## EuTa$_2$O$_6$ [P4/mmm], -0.8% equibiaxial strain in (001)
DFT-PBE results
lattice parameter a: 3.935 Å
c: 8.043 Å
ρ$_{calc}$: 8.130 g/cm^3
nearest-neighbor distance averaged over all atoms: 2.056 Å
min. O–1NN distance: 1.926 Å
longest O bond length in the first coordination shell: 2.095 Å

## rutile-type calcium dichloride, pressurized to 6 GPa
DFT-r2SCAN results
lattice parameter a: 6.123 Å
c: 4.027 Å
ρ$_{calc}$: 2.441 g/cm^3
nearest-neighbor distance averaged over all atoms: 2.609 Å
min. Cl–1NN distance: 2.609 Å
longest Cl bond length in the first coordination shell: 2.648 Å
lab value: CaCl2 (hydrophilite, Pnnm) at ambient pressure: density 2.152 g/cm³ (288 K)

## Ni$_4$CrGeO$_8$ [F-43m]
PBE+U results
lattice parameter a: 8.322 Å

## Li4MgGeO4 [C2/m]
DFT-PBEsol results
lattice parameter a: 11.35 Å
b-axis lattice constant: 3.023 Å
c: 5.601 Å
ρ$_{calc}$: 3.371 g/cm^3
nearest-neighbor distance averaged over all atoms: 1.970 Å
lattice parameter β (conventional cell): 104.7 °

## Lu$_2$YSc$_3$O$_9$ [P3m1], +1.5% equibiaxial strain in (0001)
DFT-r2SCAN results
lattice parameter a: 3.556 Å
c: 16.74 Å
ρ$_{calc}$: 6.503 g/cm^3
nearest-neighbor distance averaged over all atoms: 2.190 Å
min. Y–1NN distance: 2.171 Å
longest Y bond length in the first coordination shell: 2.171 Å

## NaLiTaNbO$_6$ [C2], -1.5% uniaxial strain parallel to [001]
DFT-PBE results
lattice parameter a: 5.178 Å
b-axis lattice constant: 9.761 Å
c: 5.293 Å
ρ$_{calc}$: 5.028 g/cm^3
nearest-neighbor distance averaged over all atoms: 2.001 Å
min. Ta–1NN distance: 1.960 Å

## Ta$_2$WN$_3$ [P-6], -0.75% uniaxial strain parallel to [0001]
DFT-PBE results
lattice parameter a: 5.209 Å
c: 2.896 Å
ρ$_{calc}$: 14.34 g/cm^3
nearest-neighbor distance averaged over all atoms: 2.082 Å
min. N–1NN distance: 2.042 Å
longest N bond length in the first coordination shell: 2.169 Å

## Zn$_8$Se$_2$Te$_3$S$_3$ [Pm]
DFT-PBE results
lattice parameter a: 7.092 Å
b-axis lattice constant: 4.107 Å
c: 13.60 Å
ρ$_{calc}$: 4.943 g/cm^3
nearest-neighbor distance averaged over all atoms: 2.458 Å
lattice parameter β (conventional cell): 100.2 °

## lutetium orthotantalate [P-4m2], pressurized to 4.5 GPa
DFT-PBEsol results
lattice parameter a: 3.508 Å
c: 5.171 Å
ρ$_{calc}$: 10.96 g/cm^3
nearest-neighbor distance averaged over all atoms: 2.065 Å
min. O–1NN distance: 2.011 Å
longest O bond length in the first coordination shell: 2.515 Å
lab value: LuTaO4 (phase not stated) at ambient pressure: density 9.75 g/cm³

## Hf2CN [R-3m], -1% biaxial strain in the (0001) plane
DFT-PBEsol results
lattice parameter a: 3.187 Å
c: 15.86 Å
ρ$_{calc}$: 13.68 g/cm^3
nearest-neighbor distance averaged over all atoms: 2.260 Å
min. C–1NN distance: 2.255 Å
longest C bond length in the first coordination shell: 2.255 Å

## MnFe$_3$Ni$_{12}$ [P4/mmm]
DFT-PBEsol results
lattice parameter a: 3.495 Å
c: 13.97 Å
ρ$_{calc}$: 9.014 g/cm^3
nearest-neighbor distance averaged over all atoms: 2.459 Å
min. Ni–1NN distance: 2.449 Å
longest Ni bond length in the first coordination shell: 2.496 Å

## LaYAl2O6 [Imm2], +1.5% biaxial strain in the (001) plane
DFT-PBE results
lattice parameter a: 5.421 Å
b-axis lattice constant: 7.665 Å
c: 5.315 Å
ρ$_{calc}$: 5.681 g/cm^3
nearest-neighbor distance averaged over all atoms: 2.009 Å
min. O–1NN distance: 1.922 Å

## NaCoP$_2$O$_7$ [C2]
PBE+U results
lattice parameter a: 6.605 Å
b-axis lattice constant: 8.369 Å
c: 4.536 Å
lattice parameter β (conventional cell): 99.40 °

## Si2SeCTe5 [P3m1], at 2 GPa
rev-vdW-DF2 results
lattice parameter a: 3.907 Å
c: 16.02 Å
ρ$_{calc}$: 6.159 g/cm^3
nearest-neighbor distance averaged over all atoms: 2.707 Å
min. Te–1NN distance: 2.469 Å
longest Te bond length in the first coordination shell: 2.996 Å

## ordered Ga$_{0.5}$Al$_{0.5}$N [P3m1], P3m1 ordering, 50% unlike pairs
DFT-PBE results
lattice parameter a: 3.172 Å
c: 10.29 Å
ρ$_{calc}$: 4.623 g/cm^3
nearest-neighbor distance averaged over all atoms: 1.922 Å

## Mo$_4$GaSe$_4$S$_4$ [Cm], -0.75% uniaxial strain parallel to [001]
DFT-PBEsol results
lattice parameter a: 11.93 Å
b-axis lattice constant: 7.031 Å
c: 6.876 Å
ρ$_{calc}$: 6.234 g/cm^3
nearest-neighbor distance averaged over all atoms: 2.365 Å
min. Mo–1NN distance: 2.323 Å

## rock salt nickelous oxide
DFT-PBEsol results
remark: not the ground state
lattice parameter a: 4.101 Å
ρ$_{calc}$: 7.195 g/cm^3
nearest-neighbor distance averaged over all atoms: 2.050 Å
lab value: a = 4.17 Å (rock salt), density 6.72 g/cm³ (fcc)

## PtNiSi$_2$ [Pmn2$_1$], +0.75% uniaxial strain parallel to [010]
DFT-PBE results
lattice parameter a: 3.506 Å
b-axis lattice constant: 5.444 Å
c: 5.830 Å
ρ$_{calc}$: 9.249 g/cm^3
nearest-neighbor distance averaged over all atoms: 2.367 Å
min. Ni–1NN distance: 2.369 Å

## Zn$_2$Fe$_2$Nb$_2$O$_9$ [Cc]
PBE+U results
lattice parameter a: 9.159 Å
b-axis lattice constant: 5.292 Å
c: 14.51 Å
lattice parameter β (conventional cell): 90.80 °

## Gd$_3$Pd$_7$P$_4$ [C2/m]
PBE+U results
lattice parameter a: 15.50 Å
b-axis lattice constant: 4.026 Å
c: 9.469 Å
lattice parameter β (conventional cell): 125.6 °
lab value: a = 15.348, b = 3.999, c = 9.386 Å (293 K, X-ray diffraction, on the paper's own axes)

## AgAu3O2 [R-3m]
DFT-PBEsol results
lattice parameter a: 5.997 Å
c: 9.975 Å
ρ$_{calc}$: 11.72 g/cm^3
nearest-neighbor distance averaged over all atoms: 2.066 Å
min. Ag–1NN distance: 2.277 Å
longest Ag bond length in the first coordination shell: 2.277 Å

## Co$_5$PdNi [Cm]
DFT-PBE results
lattice parameter a: 8.428 Å
b-axis lattice constant: 2.554 Å
c: 7.571 Å
ρ$_{calc}$: 9.410 g/cm^3
nearest-neighbor distance averaged over all atoms: 2.470 Å
lattice parameter β (conventional cell): 95.25 °

## Y$_6$AlC$_2$Pb [P4/mmm]
DFT (LDA) results
lattice parameter a: 4.803 Å
c: 9.608 Å
ρ$_{calc}$: 5.932 g/cm^3
nearest-neighbor distance averaged over all atoms: 2.595 Å
min. Y–1NN distance: 2.395 Å
longest Y bond length in the first coordination shell: 2.409 Å

## TiTaSi2 [Pmm2]
DFT-PBEsol results
lattice parameter a: 3.519 Å
b-axis lattice constant: 3.770 Å
c: 4.475 Å
ρ$_{calc}$: 7.972 g/cm^3
nearest-neighbor distance averaged over all atoms: 2.584 Å

## Ti$_3$Cu$_2$Al$_2$ [I4mm], -1.5% equibiaxial strain in (001)
DFT-r2SCAN results
lattice parameter a: 2.822 Å
c: 25.65 Å
ρ$_{calc}$: 5.277 g/cm^3
nearest-neighbor distance averaged over all atoms: 2.622 Å
min. Ti–1NN distance: 2.699 Å
longest Ti bond length in the first coordination shell: 2.866 Å

## Zr$_5$FeAs$_3$ [P6$_3$/mcm]
DFT-PBE results
lattice parameter a: 8.253 Å
c: 5.614 Å

## hexagonal WC [P-6m2], -2% biaxial strain in the (0001) plane
DFT-PBE results
lattice parameter a: 2.866 Å
c: 2.872 Å
ρ$_{calc}$: 15.92 g/cm^3
nearest-neighbor distance averaged over all atoms: 2.191 Å
min. W–1NN distance: 2.191 Å
longest W bond length in the first coordination shell: 2.191 Å
lab value: unstrained WC (P-6m2): a = 2.902, c = 2.831 Å (diffraction), density 15.8 g/cm³ (297 K, approximate)

## TiSiC$_2$ [P3m1], -0.8% equibiaxial strain in (0001)
DFT-PBEsol results
lattice parameter a: 3.178 Å
c: 20.94 Å
ρ$_{calc}$: 3.626 g/cm^3
nearest-neighbor distance averaged over all atoms: 1.916 Å
min. Ti–1NN distance: 1.964 Å
longest Ti bond length in the first coordination shell: 2.092 Å

## Zn$_2$PCl [P3m1], +3% equibiaxial strain in (0001)
PBE+D3(BJ) results
lattice parameter a: 4.078 Å
c: 6.427 Å
ρ$_{calc}$: 3.536 g/cm^3
nearest-neighbor distance averaged over all atoms: 2.368 Å
min. Zn–1NN distance: 2.259 Å
longest Zn bond length in the first coordination shell: 2.594 Å

## ordered In$_{0.5}$Al$_{0.5}$N [Pmn2$_1$], pressurized to 3 GPa
DFT-PBE results
lattice parameter a: 3.301 Å
b-axis lattice constant: 5.870 Å
c: 5.296 Å
ρ$_{calc}$: 5.495 g/cm^3
nearest-neighbor distance averaged over all atoms: 1.950 Å
min. In–1NN distance: 2.128 Å

## ReCrO$_3$F$_2$ [P2$_1$/m]
PBE+U results
lattice parameter a: 3.778 Å
b-axis lattice constant: 9.981 Å
c: 5.390 Å
lattice parameter β (conventional cell): 106.6 °

## PbZnO2 [P4/nmm]
DFT-PBEsol results
lattice parameter a: 3.981 Å
c: 8.924 Å
ρ$_{calc}$: 7.154 g/cm^3
nearest-neighbor distance averaged over all atoms: 2.164 Å
min. Pb–1NN distance: 2.318 Å
longest Pb bond length in the first coordination shell: 2.318 Å